Simulation summary

[DFT (PBEsol)] ScInTe2H2 (Pmm2) (remark: doubtful: the k-mesh, or the interpolation on it, may be too coarse): N(E) within ~0.2 eV of EF = 0.224 states/eV per atom
[PBE+D3(BJ)] WIrO4 (No. 187): N(E) within ~0.2 eV of EF = 0.969 states/eV per atom
[DFT (PBEsol)] In2GaP2Bi (P3m1): N(E) within ~0.2 eV of EF = 0.045 states/eV per atom
[DFT (PBE)] hcp metallic lithium, [11-20] axis strained uniaxially by +2%: N(E) within ~0.2 eV of EF = 0.493 states/eV per atom, ⟨vF⟩ = 7.617 10⁵ m/s, E_strained − E_unstrained = 0.236 meV atom⁻¹, uniaxial stress (tension positive) = 0.101 GPa
[WC] KSb2 (No. 227) (remark: doubtful): N(E) within ~0.2 eV of EF = 0.839 states/eV per atom
[DFT (PBEsol)] Hf4N3 (No. 139), biaxial ε∥ = -1%, (001) plane: N(E) within ~0.2 eV of EF = 0.417 states/eV per atom, E_strained − E_unstrained = 4.276 meV atom⁻¹, ⟨σ∥⟩ (tension positive) = -5.427 GPa
[DFT-LDA] TiTaS3Te (No. 156): N(E) within ~0.2 eV of EF = 0.734 states/eV per atom
[r2SCAN meta-GGA] Li2CdPb (No. 225): N(E) within ~0.2 eV of EF = 0.320 states/eV per atom, ⟨vF⟩ = 10.46 10⁵ m/s
[DFT (PBE)] half-Heusler DyPtBi, biaxial ε∥ = +0.5%, (001) plane (remark: doubtful: the cells may be in different spin or electronic states, so their differences needn't come from the stated change): N(E) within ~0.2 eV of EF = 2.539 states/eV per atom, ⟨vF⟩ = 0.619 10⁵ m/s, spin polarization P close to the Fermi level = -90.48 %, largest on-site spin moment = 4.734 Bohr magnetons, E_strained − E_unstrained = -13.56 meV atom⁻¹, ⟨σ∥⟩ (tension positive) = 0.508 GPa
[r2SCAN+D3(BJ)] CuSn3O4 (P4mm), +1.6% biaxial strain in the (001) plane, other dimensions held: N(E) within ~0.2 eV of EF = 0.209 states/eV per atom, E_strained − E_unstrained = 5.448 meV atom⁻¹, ⟨σ∥⟩ (tension positive) = 3.550 GPa
[r2SCAN+rVV10] CoPtNi2Si4 (No. 6), biaxial ε∥ = +2%, (001) plane: N(E) within ~0.2 eV of EF = 0.275 states/eV per atom
[r2SCAN meta-GGA] Nb4CN3 (No. 65), strained +3.38% in shear between [001] and [010]: N(E) within ~0.2 eV of EF = 0.374 states/eV per atom, E_strained − E_unstrained = 5.059 meV atom⁻¹, tangential stress = 4.476 GPa
[r2SCAN meta-GGA] TaSi3C4 (No. 156): N(E) within ~0.2 eV of EF = 0.293 states/eV per atom
[DFT (PBEsol)] CsCl-type VFe: N(E) within ~0.2 eV of EF = 1.332 states/eV per atom, ⟨vF⟩ = 2.833 10⁵ m/s, spin polarization P close to the Fermi level = 61.00 %, GH = 61.83 GPa, Young's modulus (Voigt–Reuss–Hill average) = 170.2 GPa, c11 = 288.1 GPa; vs lab value: shear modulus 65.6 GPa (ultrasonic pulse-echo)
[rSCAN] ordered Hf0.6Ti0.4N (No. 166): N(E) within ~0.2 eV of EF = 0.371 states/eV per atom
[DFT (PBE)] HfTaC2 (No. 123), cell parameters taken from TiTaC2: N(E) within ~0.2 eV of EF = 0.253 states/eV per atom, ⟨vF⟩ = 8.184 10⁵ m/s, GH = 264.5 GPa, Young's modulus (Voigt–Reuss–Hill average) = 653.1 GPa, c11 = 735.5 GPa, c12 = 326.5 GPa; vs lab value: unstrained HfTaC2 (alloy, Fm-3m): Young's modulus 523.8 GPa